Computed values

## Au1 Si1 Y1 (P63mc)
DFT-PBEsol results
a-axis lattice constant: 4.249 Å
c-axis lattice parameter: 7.669 Å
expt.: a = 4.288 Å (single crystal, single-crystal diffractometry)

## SbSeCl, I substituting for Se in a sheet, 1 in 10
DFT-PBEsol results
a-axis lattice constant: 3.995 Å
length of lattice vector b: 13.46 Å
thickness between the outermost atoms: 3.716 Å
average bond length at the dopant site (3 nearest neighbors): 3.116 Å
per-atom area change ΔA/A0: 2.163 %

## Cr4 Hf1 Mo1 (F-43m), Ta atom occupying a Hf lattice site (Ta_{Hf}), 1/4 substitution
DFT-r2SCAN results
a-axis lattice constant: 6.889 Å
average bond length at the dopant site (16 nearest neighbors): 2.877 Å
relative change in volume per atom: -0.840 %

## Al4 N3 P1 (Pm), O atom occupying a N lattice site (O_{N}) (site 2 of 3), 1/12 substitution
DFT-r2SCAN results
a-axis lattice constant: 5.329 Å
length of lattice vector b: 3.291 Å
c-axis lattice parameter: 5.706 Å
average bond length at the dopant site (4 nearest neighbors): 1.979 Å
relative change in volume per atom: 0.507 %

## C2 Ga2 Ta1 Ti3 (P3m1), Si atom occupying a C lattice site (Si_{C}) (next to 6 Ti), 1/8 substitution
DFT-r2SCAN results
a-axis lattice constant: 3.121 Å
c-axis lattice parameter: 13.42 Å
average bond length at the dopant site (6 nearest neighbors): 2.313 Å
relative change in volume per atom: 3.216 %

## Mg3Au2Zn4 (C2/m), Li substituting for Zn (next to 2 Au, 6 Mg and 2 Zn), 1 in 16
DFT-r2SCAN results
a-axis lattice constant: 12.82 Å
length of lattice vector b: 4.293 Å
c-axis lattice parameter: 6.088 Å
average bond length at the dopant site (10 nearest neighbors): 2.894 Å
relative change in volume per atom: -0.206 %

## Cd1 O8 Zn7 (Amm2), In atom occupying a Zn lattice site (In_{Zn}) (site 1 of 4), 1/14 substitution
DFT-r2SCAN results
a-axis lattice constant: 6.654 Å
length of lattice vector b: 7.886 Å
c-axis lattice parameter: 8.012 Å
average bond length at the dopant site (4 nearest neighbors): 2.086 Å
relative change in volume per atom: 2.371 %

## L12 Au3Cu, Bi atom occupying an Au lattice site (Bi_{Au}), 1/24 substitution
DFT-r2SCAN results
a-axis lattice constant: 4.041 Å
average bond length at the dopant site (12 nearest neighbors): 2.947 Å
relative change in volume per atom: 2.146 %